DFT results

Compound & Symmetry & Theory & Remark & Volume per atom [Å3/atom] & lab value \\
\hline
triclinic WCuO4 & - & RPBE & it relaxed far from the starting structure & 13.6 & volume = 11.10 Å³/atom (diffraction) \\
Cr2NiO4 & Fd-3m & AM05 & - & 9.8 & volume = 10.24 Å³/atom (302 K, diffraction) \\
vacancy-ordered double perovskite Cs2TeBr6 & - & revPBE+D3 & - & 37.6 & volume = 35.71 Å³/atom (diffraction) \\
GaTlTe2 & I4/mcm & HSE06+D3 & - & 28.8 & volume = 30.48 Å³/atom (diffraction) \\
matlockite-type SrClF & P4/nmm & r2SCAN+D4 & - & 19.6 & volume = 19.74 Å³/atom (diffraction) \\
La3CuGeSe7 & P63 & PBE+D3 & - & 25.0 & volume = 25.46 Å³/atom (diffraction) \\
tetragonal Na3SbS4 & - & r2SCAN meta-GGA & - & 23.3 & volume = 23.39 Å³/atom (diffraction) \\
NaBrO3 & P213 & optB86b-vdW & - & 14.9 & volume = 15.09 Å³/atom (diffraction) \\
AlB2-type TiB2 & P6/mmm & MACE-MPA-0 (a learned potential that was trained on PBE), at its own relaxed structure and not DFT's & - & 8.6 & volume = 8.55 Å³/atom (diffraction) \\
C15 Laves phase Ir2Ce & - & DFT-LDA & - & 17.4 & - \\
marcasite-type OsAs2 & - & MS2 & - & 16.6 & volume = 16.66 Å³/atom (298 K, diffraction) \\
LuSi & Cmcm & AM05 & - & 19.4 & - \\
antifluorite Li2S & Fm-3m & revPBE & - & 16.1 & volume = 15.62 Å³/atom (diffraction) \\
lacunar spinel Nb4GaS8 & - & GGA-PBE & - & 19.6 & volume = 19.15 Å³/atom (50 K, diffraction) \\
CsB3O5 & P2_12_12_1 & PBE+D3 & - & 13.8 & volume = 13.49 Å³/atom (diffraction) \\
FeSi-type CrSi & - & vdW-DF2 & - & 12.8 & volume = 12.33 Å³/atom (diffraction) \\
Cr2SiO4 & Fddd & RPBE & - & 11.9 & volume = 10.89 Å³/atom (diffraction) \\
Ga4Mn & Im-3m & LAK & - & 18.7 & - \\
OsSb2 & Pnnm & SCAN & - & 21.3 & volume = 20.95 Å³/atom (diffraction) \\
CoFe2O4 & Imma & GGA-PBE & - & 10.4 & - \\
ZnMoO4 & P-1 & GGA-PBEsol & - & 14.4 & volume = 14.27 Å³/atom (diffraction) \\
CuAs2O4 & P4_2/mbc & r2SCANh & - & 14.8 & volume = 14.69 Å³/atom (diffraction) \\
tetragonal CsAuBr3 perovskite & I4/mmm & PBE0 & - & 37.1 & - \\
fluorite CeO2 & - & RPBE & - & 13.9 & volume = 13.20 Å³/atom (diffraction) \\